Ca$_{2}$ZnO$_{3}$ [P$\bar{3}$m1, No. 164] by DFT (PBEsol) -> volume per atom 12.1 Å^3/atom
Ti$_{3}$Cu [Fm$\bar{3}$m, No. 225] by r2SCAN meta-GGA (remark: doubtful: the cells may be in different spin or electronic states, so their differences needn't come from the stated change) -> volume per atom 16.1 Å^3/atom [experiment: Ti3Cu (P4/mmm): volume = 15.53 Å³/atom (diffraction)]
Sn2PtS4Se2 [C2/m] by r²SCAN+D3(BJ) -> volume per atom 22.8 Å^3/atom
Ge2N2O [Imm2] by MACE-MPA-0+D3(BJ) (machine-learned potential) -> volume per atom 13.7 Å^3/atom [experiment: Ge2N2O (Cmc21): volume = 13.68 Å³/atom (diffraction)]
Sr$_{4}$NiPtCu$_{2}$P$_{4}$ [Imm2, No. 44] by r²SCAN+SOC -> volume per atom 20.8 Å^3/atom
Pt$_{6}$GaGe [I$\bar{4}$2m, No. 121] by MACE-MPA-0 (machine-learned potential) -> volume per atom 15.4 Å^3/atom
KNa$_{4}$CuO$_{2}$Se [P4/mmm, No. 123] by DFT-LDA -> volume per atom 19.5 Å^3/atom
Ag$_{4}$SrAs$_{2}$ [R$\bar{3}$m, No. 166] by r2SCAN meta-GGA -> volume per atom 21.0 Å^3/atom
Ag2CdGeSe3Te [Cm], +1.6% biaxial strain in the (010) plane by HSEsol -> volume per atom 27.3 Å^3/atom
silver gallium oxide [I$\bar{4}$2d, No. 122], +1.2% uniaxial strain along [110] by HSE06 hybrid DFT -> volume per atom 13.7 Å^3/atom [experiment: unstrained AgGaO2 (Pna21): volume = 13.59 Å³/atom (293 K, diffraction)]
BiSeI [P21/m] by rVV10 -> volume per atom 36.2 Å^3/atom [experiment: BiSeI (Pnma): volume = 32.34 Å³/atom (293 K, diffraction)]
MgCd$_{2}$S$_{2}$Te [P3m1, No. 156] by HISS -> volume per atom 27.3 Å^3/atom
CaMnRhP$_{2}$ [I$\bar{4}$m2, No. 119] by r²SCAN+rVV10 -> volume per atom 15.2 Å^3/atom
Sc$_{4}$BiSb$_{3}$Se$_{4}$ [I4mm, No. 107] by DFT (PBEsol) -> volume per atom 23.5 Å^3/atom
GeSiO$_{4}$ [Cmmm, No. 65], at 9 GPa by rVV10 -> volume per atom 8.7 Å^3/atom
lead metasilicate [Pm$\bar{3}$m, No. 221] by BLYP -> volume per atom 11.1 Å^3/atom [experiment: PbSiO3 (P2/c): volume = 14.79 Å³/atom (diffraction)]
YRu$_{2}$Sb$_{2}$ [I4/mmm, No. 139] by DFT (PBEsol) -> volume per atom 20.6 Å^3/atom
SnGe$_{5}$N$_{8}$ [F$\bar{4}$3m, No. 216], +0.8% biaxial strain in the (001) plane by PET-MAD-S 1.6 (machine-learned potential) -> volume per atom 10.5 Å^3/atom
Mo6PtCu [Pm-3] by DFT (PBEsol) -> volume per atom 14.8 Å^3/atom
CV$_{2}$ [P$\bar{3}$m1, No. 164], +2.4% uniaxial strain along [11-20] by r2SCAN meta-GGA -> volume per atom 10.8 Å^3/atom [experiment: unstrained CV2 (Pbcn): volume = 10.99 Å³/atom (diffraction)]
Cu3AsS4 [P-43m], +2% biaxial strain in the (111) plane by r2SCAN meta-GGA -> volume per atom 18.6 Å^3/atom [experiment: unstrained Cu3AsS4 (Pmn21): volume = 18.37 Å³/atom (diffraction)]
delafossite YCuO$_{2}$ [R$\bar{3}$m, No. 166] by HSE06 hybrid DFT -> volume per atom 15.3 Å^3/atom
Cd$_{2}$MnI$_{5}$Cl [Cm, No. 8], +3% uniaxial strain along [100] by DFT-LDA -> volume per atom 30.3 Å^3/atom
Sr2LaAgF8 [I4/mmm] by WC -> volume per atom 15.9 Å^3/atom
Ag$_{2}$GeTe$_{2}$Se [Cmc2$_{1}$, No. 36] by DFT (PBEsol) -> volume per atom 28.4 Å^3/atom
Sc$_{2}$HgAl [P4/mmm, No. 123] by HSE06 hybrid DFT -> volume per atom 20.5 Å^3/atom
Ag2In2SnSb [P-4m2] by DFT (PBEsol) -> volume per atom 24.4 Å^3/atom
Ga2SeSTe [Cc] by DFT (PBEsol) -> volume per atom 26.7 Å^3/atom
BaPdO3 [P63/mmc] by DFT-LDA -> volume per atom 14.1 Å^3/atom
Cu2C4N2H4IBr [P1] by PBEsol+D3 -> volume per atom 13.4 Å^3/atom
aluminium phosphide [P4$_{2}$/mnm, No. 136], +0.5% biaxial strain in the (100) plane by GFN1-xTB (tight binding) -> volume per atom 22.6 Å^3/atom
CdMg$_{3}$ZnS$_{2}$Te$_{3}$ [Cm, No. 8], -1.6% biaxial strain in the (001) plane by PBEsol+D3 -> volume per atom 27.3 Å^3/atom